Simulation summary

Formula; Symmetry; Case; experimental value; Theory; Remark; Result
TiRh; P4/mmm; -1% biaxial strain in the (110) plane; unstrained TiRh (P4/mmm): volume = 14.60 Å³/atom (diffraction); PBE; -; volume 14.8 Å³/atom
AlBAs2; I2_12_12_1, no. 24; -1% uniaxial strain along [001]; -; r2SCAN; -; "longest distance from As to its first shell of neighbours 2.141 Å; mean transverse strain 0.276 %"
Pb4SSe3; P-6m2; -; -; PBEsol; -; lowest optical phonon at the zone centre (negative if imaginary) 26.79 cm⁻¹
La3Al; Pm-3m, no. 221; on the lattice of La3In; -; PBE; without LO-TO splitting; highest zone-center phonon frequency 125 cm-1
HfTiNi2Sn2; Pmn21; +1.5% biaxial strain in the (100) plane; -; PBE; -; "longest distance from Hf to its first shell of neighbours 2.690 Å; strain normal to the (100) plane -1.056 %"
calomel (dimercury dichloride); -; on the lattice of HgBr; unstrained HgCl (I4/mmm): highest zone-centre phonon = 275 cm⁻¹ (Raman scattering); rev-vdW-DF2; without LO-TO splitting; highest zone-center phonon frequency 250 cm-1
Sc2GaBN4; Imm2, no. 44; -; -; PBEsol; -; formation energy -0.70 eV/atom
tetragonal BaTiO3; P4mm; +1.6% biaxial strain in the (110) plane, other dimensions held; -; r2SCAN; -; mean distance to the nearest neighbour 2.098 Å
Mo3Ni2Si10; I4/mmm, no. 139; on the lattice of Co3Ni2Si10; -; PBE; -; density of states within about 0.4 eV of the Fermi level 0.541 states/eV per atom
LuCuPF; R3m; -; -; PET-MAD-S 1.6 (machine-learned potential); -; "elastic constant C44 44.34 GPa; Poisson's ratio (Hill average) 0.282; longitudinal speed of sound in a polycrystal 4.752 km/s; transverse speed of sound in a polycrystal 2.620 km/s; elastic Debye temperature 351.4 K"
TiVO4; Pc; -; -; PBEsol; doubtful: the average over energy may be far from the value at the Fermi level itself, and can even change the other way; density of states within about 0.4 eV of the Fermi level 0.381 states/eV per atom
ordered MgSe0.8Te0.2; I-4m2, no. 119; -; -; PBEsol0; -; computed band gap 3.31 eV
GeSc2TiO6; R3, no. 146; -1% biaxial strain in the (0001) plane; -; LDA; -; volume 11.3 Å³/atom
niobium mononitride; P-62m, no. 189; -; NbN (cubic, Fm-3m): density = 8360 kg/m³, or 8.36 g/cm³; PBE; -; "density 7.738 g/cm³; mean distance to the nearest neighbour 2.086 Å; lattice constant a 5.225 Å; lattice constant c 2.911 Å; mean distance from the Nb site to its first shell of neighbours 2.146 Å"
chalcopyrite silver aluminum diselenide; I-42d, no. 122; -4.5% biaxial strain in the (100) plane, other dimensions held; -; PBE; -; lowest optical phonon at the zone centre (negative if imaginary) -26.12 cm⁻¹
Cu3In2GaO6; P-3m1; -; -; PBEsol; -; lowest optical phonon at the zone centre (negative if imaginary) 34.87 cm⁻¹
HfSnO4; Cmmm, no. 65; +3% biaxial strain in the (001) plane; -; GW (G₀W₀@PBE); -; computed smallest direct gap 3.721 eV
CdZn2O3; Imm2, no. 44; +0.75% biaxial strain in the (001) plane; -; PET-MAD-S 1.6 (machine-learned potential); -; volume 13.1 Å³/atom
BiTaO2Se2; Cmmm, no. 65; -; -; MACE-MPA-0 (machine-learned potential); -; volume 20.1 Å³/atom
Sr2Mn2O5; Pbam, no. 55; spins ferromagnetic; -; r2SCAN; -; net magnetic moment 0.89 μB/atom
h-MgO; P63/mmc; started as P63/mmc; MgO (Fm-3m): band gap = 7.7 eV (approximate); PBEsol; -; computed smallest direct gap 3.272 eV
AZTS; I-42m, no. 121; -; -; r2SCAN; -; "shear modulus (Hill average) 17.96 GPa; Young's modulus (Hill average) 49.14 GPa; energy relative to the Pmn21 structure 8.36 meV/atom; Poisson's ratio (Hill average) 0.368; longitudinal speed of sound in a polycrystal 4.237 km/s"
indium(III) nitride; -; +3% biaxial strain in the (10-10) plane; InN (F-43m): highest zone-centre phonon = 457 cm⁻¹ (film, Raman scattering); GFN1-xTB (tight binding); without LO-TO splitting; highest zone-center phonon frequency 419 cm-1
WMoSe4; -; sheet; -; PBE0@PBE; -; ionization energy 5.76 eV